DFT results

compound; measured; functional; cell volume per atom [Å³/atom]
anti-NiAs-type niobium mononitride; volume 10.55 Å³/atom (diffraction); PET-MAD-S 1.6 (machine-learned potential); 10.7